First-principles data

[HSE06 hybrid DFT] tetragonal CdTl2SiS4 [I-42m, No. 121] (remark: doubtful: it includes the strain energy of another functional's geometry): formation energy = -0.63 eV per atom
[PET-OMAD-S+D3(BJ) (machine-learned potential)] CBr4 phase II, at 8 GPa (remark: without LO-TO splitting): highest Γ-point phonon frequency = 671 cm^-1
[DFT (PBEsol)] tetragonal MnCu2SiSe4 [I-42m, No. 121]: a = 5.579 Å, lattice parameter c = 10.79 Å, density = 5.202 g/cm³, average distance from each atom to its closest neighbor = 2.351 Å
[DFT-LDA] Mn3IrRhSe8 [Cm], at 4 GPa (remark: not the ground state): electronic density of states near the Fermi level (within about 0.4 eV) = 0.708 states/eV per atom, electron spin polarization in an energy window around EF = -0.25 %, maximum spin magnetic moment on a single atom = 2.827 Bohr magnetons
[DFT (PBEsol)] Hf3Ta3In2 [I4mm]: formation energy = -0.09 eV per atom
[MS-B86bl] monoclinic Ti17O47 [P2/m, No. 10] (remark: doubtful: it includes the strain energy of another functional's geometry): formation energy = -1.87 eV per atom
[HSE06+D3(BJ)] V2Pt3S4Se6 [P3m1], -0.75% biaxial strain in the (0001) plane: maximum spin magnetic moment on a single atom = 1.354 Bohr magnetons
[r2SCAN+rVV10] rhombohedral Pb2SnFeO6 [R-3, No. 148], R-3 order with 100% unlike pairs: electronic density of states near the Fermi level (within about 0.4 eV) = 0.212 states/eV per atom, electron spin polarization in an energy window around EF = 98.76 %, maximum spin magnetic moment on a single atom = 3.462 Bohr magnetons, ΔE relative to the R3 configuration = -0.280 meV per atom
[DFT (PBEsol)] Mg3La4Ag [P4/mmm]: electronic density of states near the Fermi level (within about 0.2 eV) = 1.003 states/eV per atom
[SevenNet-l3i5 (machine-learned potential)] orthorhombic Sn2ZrHfAs2 [Pmma, No. 51]: ΔE relative to the P4mm configuration = -0.699 meV per atom
[r2SCAN meta-GGA] orthorhombic Ga2NiCu3Au2 [Amm2, No. 38], on the lattice of Au2Cu3NiSn2: electronic density of states near the Fermi level (within about 0.2 eV) = 0.418 states/eV per atom
[r2SCAN meta-GGA] triclinic Zn2Ag3CuSi2S8 [P1, No. 1]: a = 6.362 Å, b = 6.842 Å, lattice parameter c = 7.352 Å, density = 4.310 g/cm³, average distance from each atom to its closest neighbor = 2.236 Å, min. S–1NN distance = 2.110 Å
[DFT-LDA] orthorhombic HgMg2SSe2 [Cmc21, No. 36]: computed lowest direct band-gap energy E_dir = 1.628 eV
[PBEsol+SOC] orthorhombic PtNi [Amm2, No. 38]: magnetization M = 0.51 Bohr magnetons per atom; vs measured: Ni0.5Pt0.5 (alloy, Fm-3m): saturation moment per atom 0.22 μB (average moment per atom)
[r2SCAN meta-GGA] tetragonal CuRuNb [I4mm, No. 107]: electronic density of states near the Fermi level (within about 0.2 eV) = 0.629 states/eV per atom, mean Fermi velocity ⟨vF⟩ = 2.089 10⁵ m/s, G_VRH = 67.46 GPa, Young's modulus (Voigt–Reuss–Hill average) = 183.3 GPa, C11 = 264.4 GPa, C12 = 225.6 GPa
[r2SCAN meta-GGA] hexagonal Bi2Si3O9 [P63/m, No. 176], at 8 GPa: a = 6.664 Å, lattice parameter c = 9.119 Å, density = 6.120 g/cm³, average distance from each atom to its closest neighbor = 1.680 Å, min. O–1NN distance = 1.596 Å, longest O bond length in the first coordination shell = 1.645 Å